Compound, Space group, System, Functional, Remark, Result, experiment
V₂MoNi, P4/mmm, -, HSE06, -, average DOS within approximately ±0.2 eV of the Fermi level 0.919 states/eV per atom; mean Fermi speed 2.818 10⁵ m/s, -
Ta₂IrAl₃, P6₃/mmc, -, HSE12s, -, computed band gap 0.0 eV, -
Co₁₂PdRu₃, P-6m2, -, MACE-MPA-0 (machine-learned potential), -, GH 99.38 GPa; Hill-averaged Young's modulus 255.6 GPa; C11 350.4 GPa; C12 144.8 GPa; C13 105.7 GPa; C33 377.4 GPa, -
OsO₄, I-42m, at 4 GPa, PET-OMat-S+D3(BJ) (machine-learned potential), -, mean atomic volume 14 Å³ per atom, OsO4 (C2) at ambient pressure: volume 16.43 Å³/atom (diffraction)
h-BN, P63/mmc, -4.5% biaxial strain in the (0001) plane, GFN1-xTB (tight binding), -, energy difference ΔE with respect to the unstrained lattice 144.9 meV atom⁻¹; average of the two in-plane principal stresses (tension taken as positive) -62.61 GPa, -
C8H12O4, P-1, -, LDA, doubtful, harmonic average of the effective mass of holes over crystal directions 2.449 m_0, -
AlMn, P4/mmm, +2.4% biaxial strain in the (001) plane, WC, not the ground state, computed band gap 0.0 eV, -
Cs₂NaLaF₆, I4/m, on the lattice of Rb2NaLaF6, PBEsol, -, "C33 63.01 GPa; C44 12.03 GPa; νH 0.339; polycrystalline longitudinal sound velocity 3.719 km s⁻¹; speed of sound (shear waves, polycrystal) 1.835 km s⁻¹; Debye temperature ΘD from the average sound velocity 231.8 K", -
NbVO4, Pmc21, -, HSE06, -, mean atomic volume 12 Å³ per atom, -
ZrSnS₄, Imm2, on the lattice of ZrSnSe4, LDA, -, computed direct band gap 1.161 eV, -
Fe2P-type Pt2Ge, P-62m, -, SCAN+rVV10, -, computed band gap 0.0 eV, -
CrF5, C2/m, -, rev-vdW-DF2, -, magnetic moment 0.2 Bohr magnetons per atom, -